Simulation summary

[DFT-PBEsol] PbZrO₃ (PZO) in Amm2: calculated bandgap energy = 2.62 eV
[PBE+D3(BJ)] ordered GaTe₀.₂₅Se₀.₅S₀.₂₅ in P3m1: calculated bandgap energy = 0.57 eV
[DFT (LDA)] As₃Cd₄Rb in R3̄m, +1% biaxial strain in the (0001) plane: calculated bandgap energy = 0.00 eV
[DFT-PBEsol] petedunnite (CaO₆Si₂Zn), +1.5% shear strain between [100] and [010]: calculated bandgap energy = 4.14 eV
[DFT-PBEsol] Cs2HgCl4 in P21: calculated bandgap energy = 2.93 eV
[r2SCAN+D3(BJ)-ATM] ordered W₀.₅Mo₀.₅SSe in P6̄m2: calculated bandgap energy = 0.91 eV [observed: W0.5Mo0.5SSe (alloy, P63/mmc): optical gap = 1.74 eV (nanostructure, UV-Vis absorbance)]
[DFT-PBE] BaPdS₂ in Imma, on the lattice of PbPdS2: calculated bandgap energy = 0.18 eV
[DFT (LDA)] BaSrTi2O6 in P4/mmm, P4/mmm order with 33% unlike pairs: calculated bandgap energy = 1.70 eV [observed: Ba0.5Sr0.5TiO3 (alloy, Pm-3m): optical gap = 3.96 eV (film)]
[DFT (LDA)] PtS₄Sn, two-dimensional structure, on the lattice of SnPtSe4: calculated bandgap energy = 1.25 eV
[PBE+D3(BJ)] Li2GeTeO6 in R3, -1% biaxial strain in the (11-20) plane: calculated bandgap energy = 1.79 eV [observed: unstrained Li2GeTeO6 (R3): band gap = 4.65 eV (powder, diffuse reflectance)]
[rSCAN] AuAlSe2, sheet: calculated bandgap energy = 0.84 eV
[DFT-HSE06] Bi₂Cd₂Se₅ in P3̄m1: calculated bandgap energy = 0.90 eV